At the DFT-r2SCAN level, HfTa2P [Cmcm] shows a volume of 17.1 Å³/atom.
At the DFT-r2SCAN level, CuGeTeO6 [C2] shows a volume of 10.8 Å³/atom.
According to DFT-r2SCAN, La4AgCu3O4Se4 [P-42m] has a volume of 18.6 Å³/atom.
At the DFT-r2SCAN level, ScPaHf23Si7O64 [P1] shows a volume of 10.7 Å³/atom.
At the DFT-PBEsol level, Ti9Nb3Sn3C8As3 [Pm] shows a volume of 13.8 Å³/atom.
According to DFT-PBEsol, Mo2GaN [P63/mmc] has a volume of 12.5 Å³/atom.
At the r2SCAN+rVV10 level, Ba3Ca2As3 [P63/mcm] shows a volume of 32.1 Å³/atom.
According to DFT-r2SCAN, calcite (calcium carbonate) has a volume of 12.2 Å³/atom. Experimentally, it has a volume of 12.25 Å³/atom (297 K, diffraction).
According to DFT-r2SCAN, Hf2NbN3 [I4/mmm] (no spin) has a volume of 11.3 Å³/atom.
At the DFT-r2SCAN level, Nb7Co6Au6Hg2Sn7 [Amm2] shows a volume of 17.9 Å³/atom.
According to DFT-r2SCAN, YAlS3 [Pnma] has a volume of 19.2 Å³/atom.
According to DFT-r2SCAN, CoNi3 [R-3m] has a volume of 10.6 Å³/atom.
At the DFT-r2SCAN level, wurtzite-stannite Cu2CdGeS4 [Pmn21] shows a volume of 19.8 Å³/atom. In the lab, Cu2CdGeS4 (Pmn21) shows a volume of 19.85 Å³/atom (diffraction).
According to r2SCAN+rVV10, Ta7S12 [C2/m] has a volume of 18.6 Å³/atom.
At the r2SCAN+rVV10 level, zinc diphosphide [P41212] shows a volume of 19.4 Å³/atom. Experimentally, it has a volume of 19.99 Å³/atom (diffraction).
At the r2SCAN+rVV10 level, BiHf5Si5BO24 [Imm2] shows a volume of 10.6 Å³/atom.